Calculated properties

formula, symmetry, case, functional, volume [Å³ per atom], measured
Tl2CdTe2, "Ibam, no. 72", -, r²SCAN+rVV10, 35, -
Fe3O4, I212121, -, r²SCAN+U, 11, Fe3O4 (Fd-3m): volume 10.56 Å³/atom (diffraction)
CaPtSi, P21/c, -, r2SCAN, 20, -
Fe2GeS4, "Pmn21, no. 31", -, r2SCAN, 21, -
GdPdAuIn, "P4/nmm, no. 129", -, r2SCAN, 21, -
Rb2TcBr6, Fm-3m, -, r²SCAN+rVV10, 31, -
K3MnBr5, "P63/mcm, no. 193", -, r²SCAN+U+rVV10, 30, -
KP2N3F2, P31m, -, r2SCAN, 14, -
ScSbSe3, "Pnma, no. 62", -, r²SCAN+rVV10, 26, -
VNiP, "Pnma, no. 62", -, r2SCAN, 12, -
Li3Ni4O8, "C2/m, no. 12", -, r²SCAN+U, 9, -
Ba2LuMoO6, "Immm, no. 71", -, r²SCAN+U, 14, -
AuBF4, "Cmcm, no. 63", -, r2SCAN, 15, -
TiRh6B3, P63mc, -, PBEsol, 12, -
BaRu2O6, P-31m, -, r²SCAN+rVV10, 15, -
Pb3O4, "Pbam, no. 55", -, r²SCAN+rVV10, 17, "Pb3O4 (P42/mbc): volume 18.20 Å³/atom (293 K, diffraction)"
K2Cu2GeS4, "C222, no. 21", -, HSE06, 22, -
CsRbSn2I6, "Fm-3m, no. 225", -, HSEsol, 47, -
Ti2Nb2As3, "I213, no. 199", -, PBEsol, 16, -
Fe2(PO4)F3, "P21, no. 4", -, PBE, 19, -
FeCoSi, "Pnma, no. 62", non-spin-polarized, r2SCAN, 10, -
CaY4Ni2Bi, "I4/mcm, no. 140", -, r2SCAN, 25, -
YAuH2, Cmcm, -, r2SCAN, 13, -
Li5CuO3, "Cccm, no. 66", -, r2SCAN, 9, -
ThPt2, "I4/mmm, no. 139", non-spin-polarized, r2SCAN, 21, -
WN, R-3m, -, PBE, 16, WN (P-6m2): volume 10.23 Å³/atom (diffraction)
LiSrAlAs2, Pmc21, -, r2SCAN, 22, -
HgSnF8, "C2/m, no. 12", -, optB86b-vdW, 17, -
K2MgSc2S5, "R3m, no. 160", -, r²SCAN+rVV10, 22, -
KNiAs, "P4/nmm, no. 129", -, r2SCAN, 22, -
KBiFe2O5, P2/c, -, r²SCAN+U, 15, -
TaBO4, I41/amd, -, HSE06, 9, volume 8.82 Å³/atom (diffraction)